Simulation summary

Al$_{10}$NbTa (space group P312), under biaxial strain of +0.75% in the (0001) plane
functional: r²SCAN
calculated energy band gap: 0.00 eV

HfO$_{2}$ (space group P$\bar{3}$m1)
functional: PBE+D3(BJ)
mean atomic volume: 14.1 Å3/atom
experimental value: HfO2 (P21/c): volume = 11.53 Å³/atom (diffraction)

RuNiGa2 (space group P4/mmm)
functional: LDA
N(E$_{F}$): 0.351 states/eV per atom
avg. Fermi velocity v$_{F}$: 5.490 10⁵ m/s

Ti$_{2}$HfPb$_{3}$S$_{9}$ (space group Cmmm)
functional: PBE
remark: doubtful: the gap is so narrow that the bands may be crossed or inverted
calculated minimum direct band gap: 0.365 eV

HfSiN$_{2}$O (space group Cm), constrained to the GeSiN$_{2}$O lattice
functional: PBE
mean nearest-neighbour distance: 1.776 Å
⟨d$_{NN}$⟩ (Hf site, 4-fold coordination): 2.012 Å

YLaO$_{3}$ (space group P3m1)
functional: MACE-MPA-0 (machine-learned potential)
mean atomic volume: 15.3 Å3/atom

Mg3SeTe2 (space group I-4m2)
functional: PBEsol
total (electronic + ionic) dielectric constant: 7.9

NbWS$_{3}$Te (space group P$\bar{6}$m2), -1.6% [11$\bar{2}$0] uniaxial strain
functional: PBE+D3(BJ)
average lateral strain: 0.369 %